C18H18N8NiO2 (P-1): calculated and measured properties

### Volume
| source | value | notes |
|---|---|---|
| r2SCAN+rVV10 | 9.62 Å³/atom | calculated |
| lab | 10.50 Å³/atom | 298 K, diffraction |